Simulation summary

## SrGeSe₃ [C2/m], (001) facet, slab thickness = 18.8 Å
DFT-PBEsol results
theoretical Eg (direct): 1.354 eV

## scandium oxychloride [Pmmn]
HISS results
theoretical Eg (direct): 6.850 eV

## Pb₄SnS₅ [C2/m], (010) facet, slab thickness = 4.1 Å
DFT-HSE06 results
theoretical Eg (direct): 2.378 eV

## ZrSnS3Se [Cm], sheet, 2 layers
rVV10 results
remark: doubtful: the gap is so narrow that the bands may be crossed or inverted
theoretical Eg (direct): 0.552 eV

## Bi₂Sb₄SeTe₈ [C2/m], ultrathin sheet, 2-layer slab
PBEsol+D3(BJ) results
theoretical Eg (direct): 0.439 eV

## Ga₆Te₄SeS [Cm], ultrathin sheet, 1 layer thick
HSE06+D3(BJ) results
theoretical Eg (direct): 2.347 eV
hole effective mass (harmonic mean over directions): 0.506 m_0

## Pb₂STe [C2/m], (001) facet, slab thickness = 21.5 Å
DFT-PBEsol results
theoretical Eg (direct): 0.401 eV

## In2Sb4Te9 [Cm], sheet, 1 layer
HLE17 results
theoretical Eg (direct): 0.901 eV

## RhSbSe₄ [C2/m], ultrathin sheet, 2-layer slab
HISS+SOC results
theoretical Eg (direct): 1.724 eV

## RbLiO [Pnma]
N12-SX results
theoretical Eg (direct): 4.017 eV

## Ga₃AlP₂Sb₂ [R3m], (112̄0) facet, slab thickness = 4.1 Å
DFT-PBEsol results
theoretical Eg (direct): 1.662 eV

## Cs₂Hg₃Ge₂S₈ [P1̄]
DFT-PBEsol results
theoretical Eg (direct): 1.819 eV

## YTOS [I4/mmm], (101) facet, slab thickness = 11.1 Å
HISS results
theoretical Eg (direct): 2.606 eV
measured: bulk Y2Ti2O5S2 (Ruddlesden-Popper type layered perovskite, tetragonal, I4/mmm): band gap = 1.9 eV (powder, UV-vis diffuse reflectance spectroscopy)

## SnGeO₄ [Pmmm]
DFT-HSE06 results
theoretical Eg (direct): 2.803 eV

## MgPbSnSe₃ [P3m1], (112̄0) facet, slab thickness = 4.1 Å
DFT-r2SCAN results
theoretical Eg (direct): 2.395 eV

## tellurium trioxide [C2/m], ultrathin sheet, 2-layer slab
rVV10 results
theoretical Eg (direct): 2.180 eV

## CaAuBiSe₃ [P2₁/m], (010) facet, slab thickness = 4.0 Å
HSEsol results
theoretical Eg (direct): 2.040 eV

## Cs₂SrPb₂Se₄ [C2/m]
DFT-HSE06 results
theoretical Eg (direct): 1.734 eV

## Sn₂Si₅C [Cm], (010) facet, slab thickness = 3.9 Å
DFT-HSE06 results
theoretical Eg (direct): 0.967 eV

## SrMg₂As₂ [P3̄m1], (112̄0) facet, slab thickness = 4.4 Å
HISS results
theoretical Eg (direct): 2.243 eV

## InSbTe₂ [R3m], (112̄0) facet, slab thickness = 6.4 Å
sX-LDA results
remark: doubtful: the gap is so narrow that the bands may be crossed or inverted
theoretical Eg (direct): 0.124 eV

## K2SiH6 [P-3m1], (11-20) surface, 10.6 Å film
r²SCAN+D4 results
theoretical Eg (direct): 2.073 eV

## Na2HOBr [P21/m], (010) surface, 5.6 Å film
HLE16 results
theoretical Eg (direct): 4.347 eV

## Al₄NP₃ [R3m], (112̄0) facet, slab thickness = 9.2 Å
HISS results
theoretical Eg (direct): 2.456 eV